When BaSrCeCrO6 [P1] is calculated with r²SCAN+U shifted to the HSE06 gap, the refractive index at 589 nm (at 54° from c) is 2.23, the refractive index at 589 nm (at 28° from a) is 2.33 and the refractive index at 589 nm (at 30° from b) is 2.35.
We ran r²SCAN shifted to the HSE06 gap on Ac4O4Se3 [No. 38] and found that its refractive index at 589 nm (along a) is 4.11, its refractive index at 589 nm (along b) is 2.28 and its refractive index at 589 nm (along c) is 2.23.
We ran r²SCAN shifted to the HSE06 gap on KLiPu2S4 [No. 63] and found that its refractive index at 589 nm (along a) is 2.48, its refractive index at 589 nm (along b) is 2.36 and its refractive index at 589 nm (along c) is 2.48.
When ordered Cd0.5Zn0.5Te [No. 8] is calculated with r²SCAN+rVV10 shifted to the HSE06 gap, the refractive index at 589 nm (along b) is 2.99, the refractive index at 589 nm (at 18° from c) is 3.02 and the refractive index at 589 nm (at 46° from a) is 3.06.
We ran r²SCAN shifted to the HSE06 gap on YB5O9 [P21/c] and found that its refractive index at 589 nm (at 5° from a) is 1.69, its refractive index at 589 nm (along b) is 1.70 and its refractive index at 589 nm (nearly perpendicular to the ab plane) is 1.71.
When Ce2GeAt2 [No. 164] is calculated with r²SCAN+rVV10 shifted to the HSE06 gap, the refractive index at 589 nm (across c) is 2.88 and the refractive index at 589 nm (along c) is 3.59.
When CaHBr [Cmcm] is calculated with r²SCAN+rVV10 shifted to the HSE06 gap, the refractive index at 589 nm (along a) is 1.90, the refractive index at 589 nm (along b) is 1.87 and the refractive index at 589 nm (along c) is 1.90.
We ran r²SCAN shifted to the HSE06 gap on Ag7NbS6 [P1] and found that its refractive index at 589 nm (at 59° from b) is 3.21, its refractive index at 589 nm (at 42° from b) is 3.29 and its refractive index at 589 nm (at 15° from a) is 3.39.
We ran r²SCAN+U shifted to the HSE06 gap on FeAlTiO5 [No. 36] and found that its refractive index at 589 nm (along a) is 2.14, its refractive index at 589 nm (along b) is 2.18 and its refractive index at 589 nm (along c) is 2.08.
We ran r²SCAN+rVV10 shifted to the HSE06 gap on GeH2I2 [No. 12] and found that its refractive index at 589 nm (along c) is 2.49, its refractive index at 589 nm (along b) is 2.76 and its refractive index at 589 nm (perpendicular to the bc plane) is 2.78.
When KPbTiCl6 [No. 9] is calculated with r²SCAN+U+rVV10 shifted to the HSE06 gap, the refractive index at 589 nm (at 6° from c) is 1.92, the refractive index at 589 nm (nearly perpendicular to the bc plane) is 1.98 and the refractive index at 589 nm (along b) is 2.01.
When ZnVAs2O7 [No. 14] is calculated with r²SCAN+U shifted to the HSE06 gap, the refractive index at 589 nm (at 4° from a) is 1.93, the refractive index at 589 nm (nearly perpendicular to the ab plane) is 1.98 and the refractive index at 589 nm (along b) is 2.02.
We ran r²SCAN+U shifted to the HSE06 gap on SrFeO3 [P21/m] and found that its refractive index at 589 nm (at 11° from c) is 2.01, its refractive index at 589 nm (along b) is 2.90 and its refractive index at 589 nm (at 32° from a) is 2.49.
When Pb5Ge3O11 [No. 174] is calculated with r²SCAN shifted to the HSE06 gap, the refractive index at 589 nm (across c) is 2.12 and the refractive index at 589 nm (along c) is 2.14. In experiments on Pb5Ge3O11 (P3), the refractive index is 2.12 (at 632.8 nm, in the basal plane). In experiments on Pb5Ge3O11 (P3), the refractive index is 2.142 (mean index).
When LuGeTe3 [No. 162] is calculated with r²SCAN+rVV10 shifted to the HSE06 gap, the refractive index at 589 nm (across c) is 3.93 and the refractive index at 589 nm (along c) is 3.27.
When green phase BaDy2CuO5 is calculated with r²SCAN shifted to the HSE06 gap, the refractive index at 589 nm (along a) is 2.09, the refractive index at 589 nm (along b) is 2.08 and the refractive index at 589 nm (along c) is 1.98.